Calculated properties

crystal  space group  case  functional  remark  result  experiment
Ti2Ni4CdGa intermetallic  P4/mmm  -  DFT (PBEsol)  -  wavenumber of the lowest-lying optical phonon at the Brillouin zone centre (negative if imaginary) 55.45 1/cm  -
Fe6BSi2  P-62m  +3% equibiaxial strain in (0001), other strain components zero  HSE06 hybrid DFT  -  calculated energy band gap 0.0 eV  -
WTeO6  Cmmm  -  r2SCAN meta-GGA  doubtful  reciprocal of the direction-averaged inverse hole effective mass 1.659 m₀  -
PdIn3Bi3 intermetallic  I4mm  -  r2SCAN meta-GGA  -  V/N 27 A^3/atom  -
USbSe  P4/nmm  -  MACE-MPA-0 (machine-learned potential)  -  V/N 25 A^3/atom  volume 25.20 Å³/atom (diffraction)
Zr3V3Ir2 intermetallic  Pmm2  -  DFT (PBEsol)  -  calculated energy band gap 0.0 eV  -
Ge6Se5Te  C2/m  under uniaxial strain of +0.5% in the [010] direction  r2SCAN meta-GGA  -  V/N 24 A^3/atom  -
Y2ZnSnN4  Pm  -  PET-OMAD-S (machine-learned potential)  -  incompressibility 92 GPa  -
PbCdF4  P4/mmm  at 10 GPa  mBEEF  -  electron band mass 0.48 m₀  -
MoNbCN  P4/mmm  -  DFT (PBEsol)  -  formation energy from the elements -0.5 eV per atom  -
Na2YAsO4  P2/m  -  DFT-LDA  doubtful: it includes the strain energy of another functional's geometry  formation energy from the elements -2.2 eV per atom  -
LiNaBi2Te4 (lithium sodium bismuth telluride)  P2/m  -  GW (G₀W₀@r2SCAN)  -  calculated energy band gap 1.7 eV  -
PbCdS2 (lead cadmium sulfide)  P3m1  under 2 GPa pressure  DFT (PBEsol)  -  V/N 28 A^3/atom  -
Sc2GaAlN4 (scandium gallium aluminum nitride)  I-4  under uniaxial strain of -1.5% in the [110] direction  DSH  -  calculated E_g (direct) 4.772 eV  -
Ba4TiRuO8  Cmmm  -1.5% uniaxial strain along [010], other dimensions held  v2-sregTM  -  net magnetization 0.1 μB per atom  -
Cs2NaTbCl6 (cesium sodium terbium chloride)  Fm-3m  -  DFT (PBEsol)  -  ν_VRH 0.277; polycrystalline longitudinal sound velocity 3.164 km s⁻¹; polycrystalline shear wave velocity 1.757 km s⁻¹; Debye temperature derived from elastic moduli 186.6 K  -
La2YIn3Te6 (lanthanum yttrium indium telluride)  C2/m  -  HSE06 hybrid DFT  -  calculated energy band gap 0.7 eV  -
Ca3Al2O6 (calcium aluminum oxide)  I4/mmm  -  HSE06 hybrid DFT  -  electron band mass 0.56 m₀  -
Mn4FeRu3Ni4Sn4  P-43m  -  BEEF-vdW  -  net magnetization 1.2 μB per atom  -
cubic Mn3Ga  Fm-3m  -  HSE06 hybrid DFT  doubtful  V/N 16 A^3/atom  -
Rb2AsGeH  P21/m  -  r2SCAN meta-GGA  -  calculated energy band gap 0.5 eV  -
Na2BrI  R-3m  -  DFT-LDA  -  calculated energy band gap 3.0 eV  -
Y3Rh2LiIn3 intermetallic  P-62m  -  r2SCAN meta-GGA  -  V/N 21 A^3/atom  -
Ta3NbRu2 intermetallic  P-1  -  MACE-MPA-0 (machine-learned potential)  -  incompressibility 264 GPa  -